{"formula": "ordered Ra2BaHf2.5Ti0.5O9", "sg": "No. 164", "xc": "DD-r2SCANH with spin-orbit coupling", "offset of the lowest direct gap above the band gap computed with DD-r²SCANH [eV]": 0.00}
{"formula": "CaGd2ThAs4", "sg": "No. 139", "xc": "r2SCAN", "mean atomic volume [Å^3/atom]": 26.5}
{"formula": "Na2Mg2N", "sg": "R-3m", "case": "spin-orbit: if heavy", "xc": "phonons alone in r2SCAN, at 300 K", "phonon contribution to the electrical resistivity at 300 K at the r2SCAN level, with any spin-orbit coupling (SOC) correction included [uOhm cm]": 7.96, "electron λ_mfp (300 K, r2SCAN, any SOC correction applied) [nm]": 21.3}
{"formula": "yttrium(III) telluride", "sg": "No. 71", "case": "temperature: 300, bands: hse06, carriers: electrons, doping: 19", "xc": "AMSET without the carriers' screening of phonons (r2SCAN's bands fitted to HSE06's, with spin-orbit coupling)", "AMSET thermopower at n = 10¹⁹ cm⁻³ and T = 300 K [μV K⁻¹]": -228, "peak n-type thermoelectric power factor S²σ at 300 K from AMSET [μW/(cm K²)]": 9.4, "maximum n-type power factor along the best axis at 300 K (AMSET) [μW/(cm K²)]": 11.0, "AMSET peak σS² along the most favourable axis divided by σS² along the least favourable axis at equal n-type doping and 300 K": 1.4, "peak n-type ZT at 300 K with an assumed lattice thermal conductivity": 0.20}
{"formula": "NaAlBiSb3", "sg": "Pnma", "case": "temperature: 300", "xc": "Boltzmann equation in PET-MAD, on a structure that the potential relaxed and DFT didn't", "MLIP-BTE ⟨κ_lat⟩ at 300 K [W/(m K)]": 0.54, "lattice thermal conductivity along the most conductive direction at 300 K from the Boltzmann transport equation with a machine-learned potential [W/(m K)]": 0.96, "smallest eigenvalue of κ_lat (ML potential, phonon BTE, T = 300 K) [W/(m K)]": 0.30, "max-to-min anisotropy ratio of the phonon thermal conductivity at 300 K from BTE calculations with a machine-learned force field": 3.24, "mean lattice contribution to the thermal conductivity at 300 K with all elements monoisotopic (Boltzmann equation, machine-learnt potential) [W/(m K)]": 0.54, "phonon ⟨Γ/ω⟩ at 300 K (MLIP, BTE) [%]": 5.01}
{"formula": "YTiRuO6", "sg": "No. 31", "xc": "r2SCAN, with PBEsol+U's ε∞", "highest Γ-point phonon frequency including LO–TO splitting [cm^-1]": 853, "birefringence Δn at zero frequency": 4.15}
{"formula": "ZnAlAsS", "sg": "R3m", "xc": "r2SCAN", "total magnetic moment per atom [μB/atom]": 0.00}
{"formula": "NiAs-type PtSb", "xc": "r2SCAN", "r2SCAN resistivity of a square wire of width 8 nm at 300 K [uOhm cm]": 32.3}
{"formula": "ordered Sn0.5Ge0.5Te0.5S0.5", "sg": "No. 160", "case": "temperature: 300, bands: hse06, carriers: holes, doping: 19", "xc": "perturbation theory (r2SCAN)", "electronic dielectric constant supplied to AMSET": 24.8}
{"formula": "MgZrRhTl", "sg": "No. 216", "xc": "r2SCAN", "mean atomic volume [Å^3/atom]": 18.3}
{"formula": "AuSi2P3 (10-11) surface", "sg": "No. 156", "xc": "r2SCAN", "surface energy per unit area [J/m2]": 0.47}
{"formula": "Zr3GeO", "sg": "No. 63", "xc": "r2SCAN", "mean interband contribution to Im ε between 800 and 2500 nm": 35.5, "average 700–1350 nm optical absorption per particle volume for a small spherical nanoparticle in water [μm² per μm³]": 5.6, "average 400–700 nm optical absorption per particle volume for a small spherical nanoparticle in water [μm² per μm³]": 15.9}
{"formula": "TiNb2 (11-20) surface", "sg": "No. 164", "xc": "r2SCAN+rVV10", "E_vac − EF [eV]": 4.67}
{"formula": "ordered Ge0.125Si0.875C", "sg": "No. 156", "xc": "HSE06", "formation energy from the elements [eV/atom]": -0.19}
{"formula": "SrAgAs (10-11) surface", "sg": "No. 194", "xc": "r2SCAN+rVV10", "surface energy per unit area [J/m2]": 0.98}
{"formula": "TiNi3", "sg": "P63/mmc", "xc": "r2SCAN", "total magnetic moment per atom [μB/atom]": 0.00}
{"formula": "Li15Mg9Pd11AgSn12", "sg": "No. 156", "xc": "PBEsol", "ρ_calc [g cm⁻³]": 6.35, "energy above the convex hull of competing phases [meV per atom]": 0, "Fermi-level density of states [per eV per atom]": 0.29}
{"formula": "HfVMo (103) surface", "sg": "No. 74", "xc": "r2SCAN", "E_vac − EF [eV]": 3.81}
{"formula": "Al2HfS4", "sg": "No. 156", "xc": "r2SCAN+rVV10", "K0 [GPa]": 36}
{"formula": "CsTlCu2O2", "sg": "No. 115", "xc": "r2SCAN+U", "ρ_calc [g cm⁻³]": 6.17, "energy above the convex hull of competing phases [meV per atom]": 35}
{"formula": "BaZrO3", "sg": "Pm-3m", "xc": "r2SCANh", "remark": "without LO-TO splitting", "top zone-centre optical mode [cm^-1]": 811, "lab value": "BaZrO3 (cubic perovskite, Pm-3m): highest zone-centre phonon = 516 cm⁻¹ (single crystal, infrared reflectivity with Kramers-Kronig analysis)"}
{"formula": "stibiocolumbite (NbSbO4)", "xc": "r2SCAN with the gap of HSE06, with independent particles", "n_max at 450 nm": 2.52}
{"formula": "c-zirconium(IV) nitride", "sg": "No. 220", "case": "carriers: electrons", "xc": "PBEsol, with the gap widened to HSE06's", "high-frequency dielectric constant with the band gap corrected to the HSE06 value": 10.8, "ε_static (Eg widened to the HSE06 value)": 38.0}
{"formula": "K6MnZrTiO4F8", "sg": "C2/m", "case": "(010) surface", "xc": "r2SCAN+rVV10", "surface energy per unit area [J/m2]": 0.26}